Compound  Symmetry  System  experimental value  Functional  Result
TmCsS<sub>2</sub>  R-3m, #166  -1% equibiaxial strain in (0001)  unstrained TmCsS2 (R-3m): a = 4.022, c = 23.941 Å  PBEsol  lattice constant a 3.984 Å; lattice constant c 23.75 Å; density 5.585 g/cm³; mean distance to the nearest neighbour 2.886 Å; shortest distance from Cs to its first shell of neighbours 3.417 Å; longest distance from Cs to its first shell of neighbours 3.417 Å
SrCsCO<sub>3</sub>F  P-6m2, #187  -1% equibiaxial strain in (11-20)  -  HSE06  lattice constant a 5.367 Å; lattice constant c 4.906 Å; density 4.029 g/cm³; mean distance to the nearest neighbour 1.869 Å; shortest distance from Sr to its first shell of neighbours 2.453 Å; longest distance from Sr to its first shell of neighbours 2.731 Å
TiW8  I4/mmm  -  -  r2SCAN  lattice constant a 9.514 Å; lattice constant c 3.165 Å; density 17.60 g/cm³; mean distance to the nearest neighbour 2.730 Å
Zn<sub>3</sub>Cu<sub>4</sub>  Immm, #71  at a pressure of 2.5 GPa  -  r2SCAN  lattice constant a 2.636 Å; lattice constant b 3.494 Å; lattice constant c 18.36 Å; density 8.841 g/cm³; mean distance to the nearest neighbour 2.541 Å; shortest distance from Zn to its first shell of neighbours 2.530 Å